DFT results

GFN1-xTB (tight binding) run on omega-phase Ti finished: volume per atom = 18.2 Å³ per atom [expt.: Ti (P63/mmc): volume = 17.64 Å³/atom (diffraction)]
PBEsol run on antifluorite Li₂Te finished: volume per atom = 22.6 Å³ per atom [expt.: volume = 22.93 Å³/atom (diffraction)]
PET-OMAD-S (machine-learned potential) run on rhombohedral BaTiO₃ finished: volume per atom = 12.8 Å³ per atom [expt.: volume = 12.84 Å³/atom (diffraction)]
PBEsol run on LaHg (R3̄m, rhombohedral) finished: volume per atom = 28.3 Å³ per atom [expt.: LaHg (Pm-3m): volume = 28.25 Å³/atom (diffraction)]
PBE run on Ga₂AlN₃ (P3m1, trigonal), +1% isotropic strain within the (0001) plane finished: volume per atom = 11.6 Å³ per atom
MS2 run on zinc-blende BeS, +1.5% strain applied along the [111] axis finished: volume per atom = 14.4 Å³ per atom
CHGNet 0.3.0 (machine-learned potential) run on SrGaGeH (P3m1, trigonal) finished: volume per atom = 20.1 Å³ per atom
r2SCAN run on Na₂Li (I4/mcm, tetragonal) finished: volume per atom = 32.9 Å³ per atom